DFT results

At the WC level, hexagonal Rb$_{3}$As (remark: doubtful) shows a DOS within ~0.2 eV of E$_{F}$ of 0.089 states/eV per atom.
At the LDA level, monoclinic Sb$_{4}$S$_{3}$Se$_{3}$ in P2/m (remark: doubtful: the gap is so narrow that the bands may be crossed or inverted) shows a calculated lowest direct bandgap of 0.026 eV. When Sb4S3Se3 (alloy, Pnma) is measured, the band gap is 1.33 eV (nanostructure, optical absorption).
According to SevenNet-0 (machine-learned potential), rhombohedral Al$_{2}$CTe in R3m has an atomic volume of 19 Å^3/atom.
According to PET-MAD-S 1.6 (machine-learned potential), monoclinic Hf$_{2}$Ge$_{3}$SiN$_{8}$ in Pm has an arithmetic mean of the Voigt and Reuss shear moduli of 30.74 GPa, a VRH-averaged elastic modulus E of 86.28 GPa, a maximum zone-centre vibrational frequency of the computational cell of 943.4 cm^-1, a Poisson's ratio ν$_{H}$ in the Hill approximation of 0.403, a longitudinal acoustic velocity (polycrystalline average) of 5.476 km/s and an aggregate shear-wave velocity V$_{S}$ of 2.204 km/s.
According to PBE, Cd in Fm-3m (remark: doubtful) has a DOS within ~0.4 eV of E$_{F}$ of 0.377 states/eV per atom.
According to PET-OMat-S (machine-learned potential), Ta2TeSe2S in P3m1 (remark: doubtful: it includes the strain energy of another functional's geometry) has a mixing enthalpy with respect to P3m1 Ta$_{2}$Se$_{3}$S and P3m1 Ta$_{2}$Te$_{3}$S of 6.795 meV per atom.
At the SCAN level, a neutral Pb-on-S antisite (site 1 of 2) in BaPbS2O8 in Pmc21 (24-atom cell, from the pure elements) (remark: doubtful: it includes the strain energy of another functional's geometry) shows a defect formation energy of 8.3 eV.
According to PBEsol, a Ga-on-Al substitution in rhombohedral InAlO$_{3}$ in R3c (1 in 8) has a length of lattice vector a of 5.166 Å, a unit-cell parameter c of 13.40 Å, an average distance from the dopant site to its 6 nearest neighbors of 1.999 Å and a relative variation of the volume per atom of 1.101 %.
According to MACE-MPA-0 (machine-learned potential), Si2CGe in R3m (remark: doubtful: it relaxed to a cell whose proportions differ from the given one's by over 8%) has an atomic volume of 15 Å^3/atom.
According to PBE+D4, a neutral indium-on-sulfur antisite defect (site 1 of 2) in In₄TeSeS₂ in P3m1 (32-atom cell, μ_i = μ_i(pure element)) (remark: doubtful: it includes the strain energy of another functional's geometry) has a defect formation energy of 2.7 eV.
According to PBEsol, the (100) surface of MoGaAs in I4mm (4.9 Å film) has a surface energy of 1.8 J m⁻².
According to r2SCAN, a neutral In-on-Al antisite defect in orthorhombic In$_{3}$Al$_{2}$P$_{5}$ in Imm2 (30-atom cell) has a calculated widest DOS gap near the Fermi level E$_{F}$ of 1.645 eV and a calculated energy separation between the highest filled and lowest empty states of 1.645 eV. When In3Al2P5 (alloy, P63mc) is measured, the band gap is 2.23 eV (nanostructure, 300 K, photoluminescence).
According to PET-OMat-S (machine-learned potential), Bi substituting for Nb in HfNbN2 in P-3m1 (1 in 8) has a substitutional energy of 5.7 eV.
At the PET-OMAD-S (machine-learned potential) level, tetragonal GaSn in I-4m2 shows an atomic volume of 23 Å^3/atom.
According to PBEsol, a (11-20) slab of trigonal InScO$_{3}$ in P3m1 (10.1 Å film) has an E$_{vac}$ − E$_{VBM}$ of 4.5 eV.
At the LDA level, a (11-20) slab of rhombohedral CdSiN$_{2}$ in R3m (9.5 Å film) shows a CBM depth below vacuum of 5.1 eV.